At the PET-OMat, harmonic, on a structure that the potential relaxed and DFT didn't level, GdCu3O3 (space group P2/c) shows a lowest optical phonon at Γ (negative if imaginary) by a learned potential of 35 cm⁻¹, a highest phonon at Γ without the LO shift by a learned potential of 632 cm⁻¹, a lowest phonon among the waves that double the cell (negative if imaginary) by a learned potential of 19 cm⁻¹, a most imaginary phonon (negative, or 0 if there is none) by a learned potential of 0 cm⁻¹, a top of the phonon spectrum by a learned potential of 636 cm⁻¹ and a mean phonon frequency by a learned potential of 262 cm⁻¹.
At the r²SCAN level, C₂CoLa (space group Amm2) shows a density of 6.77 g/cm³, an energy above competing phases of 22 meV/atom, a cohesive energy of 6.25 eV/atom and a states at Fermi level of 0.30 per eV per atom.
According to r2SCAN+rVV10, Ag₂Ba₂Bi₂Mg₂PbTe₆ (space group R3̄m) has a bulk modulus of 30 GPa.
At the r2SCAN+rVV10 level, AuF₇Ru (space group P2₁/c) shows a density of 5.85 g/cm³, an energy above competing phases of -1 meV/atom and a cohesive energy of 3.50 eV/atom.
According to r²SCAN, Os₉W (space group P6₃/mmc) has a volume of 14.2 Å³/atom.
At the r²SCAN level, an Al₂GaMnTi₄(021) slab (space group Pmmm) shows a work function of 4.41 eV.
According to r2SCAN+rVV10, La2SbO5 (space group P-1) has a volume of 16.1 Å³/atom.
According to r²SCAN, O₅PbPd₂Ti (space group Pmma) has a volume of 12.8 Å³/atom.
According to PBEsol, Ga₃PtV₄ (space group P4̄m2) has a volume of 13.7 Å³/atom.
At the r2SCAN+rVV10 level, TeO (space group P42/mnm) shows a density of 4.85 g/cm³, an energy above competing phases of 163 meV/atom, a cohesive energy of 3.35 eV/atom and a states at Fermi level of 0.23 per eV per atom. Experimentally, TeO (amorphous) has a density of 5.68 g/cm³.
At the r²SCAN level, Ge3Si (space group P3m1) shows a magnetic moment of 0.00 μB/atom.
At the HSE06 level, SnGeAs2 (space group I-42d) shows a computed band gap of 0.00 eV.
At the r2SCAN+rVV10 level, AlSnN (space group P-3m1) shows a density of 4.66 g/cm³, an energy above competing phases of 510 meV/atom, a cohesive energy of 4.61 eV/atom and a states at Fermi level of 0.22 per eV per atom.
According to r2SCAN+rVV10, AsOs₂Sc (space group Fm3̄m) has a magnetic moment of 0.00 μB/atom.
At the r²SCAN level, a CuPtTa(210) slab (space group Pnma) shows a work function of 4.91 eV.
According to the RPA on formation and cohesion (on r2SCAN's orbitals), YCoSi2 (space group P21/m) (remark: from ferromagnetic hcp Co) has a formation energy by the RPA of -0.71 eV per atom.
At the r²SCAN level, IrO₄Os (space group I4₁md) shows a volume of 10.6 Å³/atom.
At the r²SCAN level, Mn3Pd (space group P63/mmc) shows a density of 7.68 g/cm³, an energy above competing phases of 19 meV/atom, a cohesive energy of 3.70 eV/atom and a states at Fermi level of 0.52 per eV per atom.
According to r2SCAN+rVV10, SSe₂Zr (space group P2₁/m) has a formation energy of -1.33 eV/atom.
At the r2SCAN+rVV10 level, the (100) surface of ZrNbFe2Co2Ga2 (space group P-4m2) shows a surface energy of 2.36 J/m2.
According to r2SCAN+rVV10, Tl4SnS3 (space group P21/c) has a volume of 28.9 Å³/atom. In the lab, Tl4SnS3 (P4/ncc) shows a volume of 27.26 Å³/atom (diffraction).
According to PBEsol, NbNiAs (space group Pnma) has a formation energy of -0.61 eV/atom.
At the r²SCAN level, V3O4 (space group Fdd2) shows a density of 5.11 g/cm³, an energy above competing phases of -2 meV/atom and a states at Fermi level of 0.20 per eV per atom.
According to r2SCAN+rVV10, AcS₃Sb (space group Pna2₁) has a computed band gap of 0.38 eV.